Computed values

PET-OMat-S (machine-learned potential) run on Y2O2Se (yttrium oxyselenide) [#164], (0001) in-plane biaxial strain of +1.2% finished: volume per atom = 17.8 Å³/atom
r²SCAN+rVV10 run on Co2B [I4/mcm] finished: density of states within about 0.4 eV of the Fermi energy = 0.649 states/eV per atom, spin polarisation in the vicinity of the Fermi level = -59.93 %, largest local magnetic moment (spin contribution) = 1.431 μ_B [expt.: ordered moment = 0.8 μB (tetragonal CuAl2-type, for Co)]
BEEF-vdW run on La8AgAuAl2 [#139] finished: density of states within about 0.4 eV of the Fermi energy = 1.224 states/eV per atom
PET-OMat-S (machine-learned potential) run on Mn2CoGe [#216], (001) in-plane biaxial strain of -3% finished: volume per atom = 11.6 Å³/atom
r2SCAN run on Ba2AgCuSb2 [#187] finished: crystal density = 6.224 g/cm3, mean nearest-neighbor separation = 3.027 Å, lattice constant a = 4.745 Å, c lattice constant = 9.437 Å, mean distance between the antimony site and the 3 closest atoms = 2.739 Å
rev-vdW-DF2 run on BaCu2TiO3Se [#1] finished: harmonic mean of the directional hole effective masses = 3.728 m_0
PBEsol run on MnFe2Ga3 [Cmmm] finished: bulk modulus B_0 = 146 GPa
MACE-MPA-0 (machine-learned potential) run on hexagonal Li3P [P63/mmc] finished: volume per atom = 14.8 Å³/atom [expt.: volume = 14.63 Å³/atom (167 K, diffraction)]
WC run on SrLaAuGa [#216], lattice fixed to that of CaLaAuGa finished: density of states within about 0.2 eV of the Fermi energy = 0.685 states/eV per atom, mean carrier speed at the Fermi energy = 4.752 10⁵ m/s
OFR2 run on Hf2TiN [Cmmm] finished: density of states within about 0.2 eV of the Fermi energy = 0.621 states/eV per atom, mean carrier speed at the Fermi energy = 3.066 10⁵ m/s
PET-OMat-S+D3(BJ) (machine-learned potential) run on CdHgZn4S6 [#156] finished: Voigt–Reuss–Hill shear modulus = 24.48 GPa, isotropic Young's modulus in the Voigt–Reuss–Hill (VRH) scheme = 65.59 GPa, elastic stiffness coefficient c11 = 97.98 GPa, elastic stiffness coefficient c12 = 51.22 GPa, elastic stiffness coefficient c13 = 46.95 GPa, elastic stiffness coefficient c33 = 132.2 GPa
WC run on BaGa3Al [I4mm] finished: density of states within about 0.2 eV of the Fermi energy = 0.308 states/eV per atom
PBEsol run on CaSnO3 [Cmcm], -1% uniaxial strain along [100] finished: softest optical mode frequency at q = 0 (negative if unstable) = 85.88 cm^-1, direction-averaged optical dielectric constant = 4.313, polarization-averaged long-wavelength refractive index = 2.077
PBEsol run on Pd2AuZn3 [#123], (001) in-plane biaxial strain of +1.5% finished: volume per atom = 14.3 Å³/atom
BEEF-vdW run on Ag4AuSn [C2], -3.6% uniaxial strain along [001] finished: density of states within about 0.2 eV of the Fermi energy = 0.299 states/eV per atom, uniaxial stress (tension positive) = -2.154 GPa
optB88-vdW run on BaBe2Sb2 [I4/mmm] finished: density of states within about 0.2 eV of the Fermi energy = 0.074 states/eV per atom